We ran r2SCAN on Ca2Pd6Si (#166) and found that its energy above competing phases is -37 meV/atom and its states at Fermi level is 0.20 per eV per atom.
Experimentally, ZnV2O6 (C2/m) has a band gap of 2.09 eV (powder, diffuse reflectance). We ran HSEsol on zinc metavanadate (#12) and found that its calculated band gap is 4.14 eV.
We ran r²SCAN+rVV10 on Y6BeC5 (#193) and found that its shear modulus is 67 GPa and its Young's modulus is 167 GPa.
We ran r2SCAN on Sc2CuAl(331) (#225) and found that its surface energy is 1.45 J/m2.
When Ba6Mn5Cr2O3(PO4)(P2O7)5 (#1) is calculated with r²SCAN+U, the volume is 13.4 Å³/atom.
When ScTaGe (#139) is calculated with r2SCAN (remark: the magnetic order is undecided), the largest atomic moment is 0.18 μB, the magnetisation is 0.00 T, the size of the spin polarisation at Fermi level is 0.00 % and the lead of parallel spins over the best other order is -3 meV per magnetic atom.
When sodium calcium pyrophosphate (#2) is calculated with r2SCAN, the bulk modulus is 50 GPa.
We ran r²SCAN+rVV10 on HfZr2Ge3Sb2Te (P4/nmm) and found that its mean surface energy of the equilibrium shape is 0.64 J/m², its share of the equilibrium shape on its main form of face is 68 %, its flatness of the equilibrium shape is 4.28, its elongation of the equilibrium shape is 1, its sphericity of the equilibrium shape is 0.66 and its formation energy of a 5 nm particle is -0.562 eV per atom.
We ran r²SCAN+U on La2NiHfO6 (P21/c) and found that its density is 7.76 g/cm³ and its energy above competing phases is 9 meV/atom.
When K2PbSnI2Cl4 (P21/c) is calculated with r²SCAN+rVV10, the formation energy is -1.48 eV/atom.
When the (001) surface of KY2Bi20Cu12O24Se10 (Pmm2) is calculated with RPBE, the adsorption energy of O by RPBE is 1.33 eV, the adsorption energy of CO by RPBE is -0.15 eV and the adsorption energy of O less that of CO by RPBE is 1.48 eV.
In experiments on CsNO3 (hexagonal, P31), the density is 3.69 g/cm³. We ran PBEsol on cubic cesium nitrate and found that its density is 3.59 g/cm³ and its energy above competing phases is 24 meV/atom.